First-principles data

TiRh3 in Pm-3m, +3.6% biaxial strain in the (110) plane by DFT-r2SCAN => volume 14.7 Å³ per atom [experiment: unstrained TiRh3 (Pm-3m): volume = 13.96 Å³/atom (diffraction)]
Fe2TeS6 in P42/mnm, at 15 GPa by DFT (LDA) => net magnetic moment 0.25 μB per atom
Ca2 Cd1 O3 in No. 12 by DFT-r2SCAN => calculated band gap 2.98 eV
Au1 Mg1 Sb1 in No. 216, (001) in-plane biaxial strain of +2%, no out-of-plane cell relaxation by TM => density of states within about 0.2 eV of the Fermi level 0.184 states/eV per atom, mean Fermi velocity 6.689 10⁵ m/s, energy relative to the unstrained cell 9.060 meV/atom, mean in-plane stress, positive in tension 3.117 GPa
I1 Mg1 S2 Sb1 in No. 12 by r²SCAN+D3(BJ) (remark: doubtful: it includes the strain energy of another functional's geometry) => formation energy -0.99 eV per atom
Cd1 Pt5 Si1 in No. 123 by DFT-HSE06 => bulk modulus 210 GPa
B6 Sc1 Ti2 in No. 191, using the ScV2B6 cell parameters by DFT-PBEsol => elastic constant C33 543.0 GPa, elastic constant C44 308.5 GPa, Poisson's ratio (Hill average) 0.137, longitudinal speed of sound in a polycrystal 12.34 km/s, transverse speed of sound in a polycrystal 8.005 km/s, elastic Debye temperature 1293 K
Cd4 S1 Te3 in No. 221 by optB88-vdW => bulk modulus 52 GPa
As3 Cd2 Cs1 Mg2 in No. 47 by SevenNet-l3i5 (machine-learned potential) => lowest optical phonon at the zone centre (negative if imaginary) 29.38 cm⁻¹
Eu2O2Te in P-3m1 by PBEsol+SOC => density of states within about 0.2 eV of the Fermi level 2.207 states/eV per atom, largest spin moment on one atom 6.172 μB, largest orbital moment on one atom, in size 0.875 μB
Ag1 Ga1 O4 Zn2 in No. 121 by SevenNet-0 (machine-learned potential) => formation energy -1.30 eV per atom
As2 Ga2 Se3 Te3 in No. 10 by HSE06+D3(BJ) => calculated band gap 0.00 eV
Mg2MoInO6 in R3, +2% biaxial strain in the (0001) plane by PBEsol+DMFT => largest lasting moment of a d shell in the paramagnet 0.829 μB, largest instantaneous moment of a d shell 1.635 μB
copper indium telluride (CuInTe2) in No. 122, (001) in-plane biaxial strain of +2%, no out-of-plane cell relaxation by DFT-HSE06 => calculated band gap 0.90 eV [experiment: CuInTe2 (chalcopyrite, I-42d): band gap = 0.94 eV (single crystal, 1.1e+17 carriers per cm³, 300 K, p-type, as-grown with slight In excess, optical absorption)]
Ge1 Si7 Sn6 in No. 44, at 4 gigapascals by DFT-r2SCAN => longest distance from Ge to its first shell of neighbours 2.573 Å, change in volume -5.239 %
As1 La3 S3 in No. 11, under uniaxial strain of -1.6% in the [001] direction by DFT-HSE06 => volume 28.8 Å³ per atom
La2 Si1 Zn1 in No. 123 by SevenNet-0 (machine-learned potential) => bulk modulus 50 GPa
Ca1 O8 S2 Sr1 in No. 148 by DFT-PBEsol => elastic Debye temperature 394.0 K
Fe2 Si2 Th1 in No. 139 by PET-OMat-S (machine-learned potential) => shear modulus (Hill average) 92.04 GPa, Young's modulus (Hill average) 229.4 GPa, elastic constant C11 271.8 GPa, elastic constant C12 129.1 GPa, elastic constant C13 89.84 GPa, elastic constant C33 214.2 GPa
N4 Sn1 Y2 Zn1 in No. 6 by DFT-HSE06 => calculated smallest direct gap 1.160 eV
K1 O3 Ru1 in No. 14 by DFT-HSE06 => volume 20.2 Å³ per atom
C18H12Br4 in No. 2, -1.2% isotropic strain within the (001) plane by r²SCAN+D3(BJ) => volume 12.4 Å³ per atom
Ir1 Pt1 Ru4 W2 in No. 1 by DFT-r2SCAN => volume 14.2 Å³ per atom
LaNd2SnO in P4/mmm, -2% biaxial strain in the (001) plane by DFT-PBEsol (remark: doubtful: the cells may be in different spin or electronic states, so their differences needn't come from the stated change) => net magnetic moment 1.57 μB per atom
Cd4 Ge1 O8 Si1 in No. 10, (010) in-plane biaxial strain of +2.4%, no out-of-plane cell relaxation by MGGAC => mean electron effective mass 0.20 electron masses
Ag1 Mn1 S2 in No. 160, using the AgMnSe2 cell parameters by SCAN => net magnetic moment 1.00 μB per atom
Mo1 Se4 Sn1 in No. 109 by DFT-r2SCAN => density 5.778 g/cm³, mean distance to the nearest neighbour 2.499 Å, lattice constant a 8.770 Å, lattice constant c 7.929 Å, mean distance from the Se site to its 3 nearest neighbours 2.636 Å
Ni1 O4 V1 in No. 13 by SevenNet-l3i5 (machine-learned potential) (remark: without LO-TO splitting) => highest zone-center phonon frequency 689 cm⁻¹
Nb5 Se2 in No. 139, using the Nb5Te2 cell parameters by r²SCAN+D3(BJ) => mean distance to the nearest neighbour 2.762 Å, mean distance from the Se site to its 9 nearest neighbours 3.042 Å
ST12 carbon by SevenNet-0 (machine-learned potential) => volume 5.8 Å³ per atom [experiment: C (Fd-3m): volume = 5.67 Å³/atom (303 K, diffraction)]
Sc2ZrNiCu2Ga3 in Cm by HISS => calculated band gap 0.00 eV
MnMo7 in P4/mmm by SCAN => density of states within about 0.2 eV of the Fermi level 0.624 states/eV per atom, spin polarisation near the Fermi level 14.45 %, largest spin moment on one atom 3.241 μB